{"formula": "MgTe", "sg": "F-43m", "case": "-4.5% uniaxial strain along [111]", "xc": "LDA", "cell volume per atom [A^3/atom]": 31.9, "measured": "unstrained MgTe (P63mc): volume 32.42 Å³/atom (diffraction)"}
{"formula": "monoclinic C2H12Ga2N2", "sg": "P2_1/c", "case": "under an applied pressure of 0.5 GPa", "xc": "rVV10", "cell volume per atom [A^3/atom]": 9.1}
{"formula": "rutile SnO2", "sg": "P4_2/mnm", "case": "(100) plane strained biaxially by -2.25%", "xc": "r2SCAN", "cell volume per atom [A^3/atom]": 11.9, "measured": "unstrained SnO2 (P42/mnm): volume 11.91 Å³/atom (diffraction)"}
{"formula": "tetragonal LuNb2Al4", "sg": "I4/mmm", "xc": "PET-MAD-S 1.6 (machine-learned potential)", "cell volume per atom [A^3/atom]": 18.0}
{"formula": "rhombohedral Sc4AgNi2Zn", "sg": "R-3m", "xc": "HSE06", "cell volume per atom [A^3/atom]": 17.6}
{"formula": "monoclinic Co2RuPd", "sg": "P2_1/m", "xc": "PBEsol", "cell volume per atom [A^3/atom]": 12.3}
{"formula": "Mg3P2", "sg": "C2/m", "xc": "SOGGA11", "cell volume per atom [A^3/atom]": 20.6, "measured": "Mg3P2 (Pn-3m): volume 20.75 Å³/atom (diffraction)"}
{"formula": "rhombohedral VNi2Si3", "sg": "R3m", "xc": "PET-OMat-S (machine-learned potential)", "cell volume per atom [A^3/atom]": 13.5}
{"formula": "trigonal TaW2S2Se4", "sg": "P3m1", "xc": "rVV10", "cell volume per atom [A^3/atom]": 21.4}
{"formula": "trigonal Ga2Al2NP3", "sg": "P3m1", "case": "+3% axial strain in the [0001] direction", "xc": "GFN1-xTB (tight binding)", "cell volume per atom [A^3/atom]": 20.1}
{"formula": "tetragonal Ti3Mo5", "sg": "P4/mmm", "case": "(110) plane strained biaxially by -1.2%", "xc": "EAM (force field)", "cell volume per atom [A^3/atom]": 15.9}
{"formula": "orthorhombic Zr2MnCu", "sg": "Immm", "xc": "MACE-MPA-0 (machine-learned potential)", "cell volume per atom [A^3/atom]": 17.0}
{"formula": "tetragonal Pd3Bi", "sg": "I4/mmm", "xc": "r2SCAN", "cell volume per atom [A^3/atom]": 17.3}
{"formula": "hexagonal CaSb", "sg": "P6_3/mmc", "xc": "TPSSh", "cell volume per atom [A^3/atom]": 32.7}
{"formula": "monoclinic HfZr2NbTe8", "sg": "C2/m", "xc": "rev-vdW-DF2", "cell volume per atom [A^3/atom]": 28.7}
{"formula": "tetragonal U2O2Te", "sg": "I4/mmm", "xc": "MACE-MPA-0 (machine-learned potential)", "cell volume per atom [A^3/atom]": 19.2}
{"formula": "tetragonal LaOs2Zn2C", "sg": "P4/mmm", "xc": "HSE06", "cell volume per atom [A^3/atom]": 15.9}
{"formula": "monoclinic ordered GaP0.5As0.5", "sg": "Cm", "case": "(010) plane strained biaxially by +2%", "xc": "r2SCAN", "cell volume per atom [A^3/atom]": 22.1}
{"formula": "trigonal NbSi2O6", "sg": "P-31m", "xc": "SCAN+rVV10", "cell volume per atom [A^3/atom]": 9.1}
{"formula": "CsNaOsO4", "sg": "I-4", "xc": "PBEsol", "cell volume per atom [A^3/atom]": 23.0}
{"formula": "triclinic BaGa", "sg": "P-1", "xc": "r2SCAN", "cell volume per atom [A^3/atom]": 33.5}
{"formula": "tetragonal HfCrIr6", "sg": "P4/mmm", "xc": "PBEsol", "cell volume per atom [A^3/atom]": 14.3}
{"formula": "YSiTe3", "sg": "P-31m", "xc": "HSE06+D3", "cell volume per atom [A^3/atom]": 33.7}
{"formula": "monoclinic Nb4Mo8IrRh3", "sg": "Cm", "case": "(001) plane strained biaxially by -1.5%", "xc": "PBEsol", "cell volume per atom [A^3/atom]": 15.2}
{"formula": "orthorhombic Ni3Fe", "sg": "Pmmn", "case": "(001) plane strained biaxially by -1%", "xc": "SevenNet-0 (machine-learned potential)", "cell volume per atom [A^3/atom]": 10.9, "measured": "unstrained Ni3Fe (Pm-3m): volume 11.14 Å³/atom (diffraction)"}
{"formula": "CuInSeS", "sg": "Cc", "case": "P1 order with 67% unlike pairs", "xc": "PBEsol", "cell volume per atom [A^3/atom]": 22.3}
{"formula": "NaScTe2", "sg": "R-3m", "xc": "LAK", "cell volume per atom [A^3/atom]": 30.0}
{"formula": "rhombohedral Sc4AuAg2Cd", "sg": "R-3m", "case": "+2% axial strain in the [0001] direction", "xc": "r2SCAN", "cell volume per atom [A^3/atom]": 20.4}
{"formula": "monoclinic TiV2SnS8", "sg": "P2/m", "xc": "rVV10", "cell volume per atom [A^3/atom]": 19.9}
{"formula": "RuCuO3", "sg": "R-3", "xc": "PBEsol", "cell volume per atom [A^3/atom]": 10.1}
{"formula": "monoclinic Hf2Nb2B3", "sg": "C2/m", "case": "(001) plane strained biaxially by -1%", "xc": "PBEsol", "cell volume per atom [A^3/atom]": 14.2}
{"formula": "SnClI", "sg": "Pnma", "case": "-0.5% uniaxial strain along [010]", "xc": "r2SCAN+rVV10", "cell volume per atom [A^3/atom]": 31.6}